## cubic perovskite lead metastannate (Pm-3m)
GW (G0W0@PBE) results
theoretical direct band gap: 3.732 eV
expt.: PbSnO3 (Fd-3m): band gap = 2.8 eV (powder, UV-vis diffuse reflectance)

## MgCd4O5 (Cm), +2% axial strain in the [010] direction
r²SCAN results
theoretical direct band gap: 0.581 eV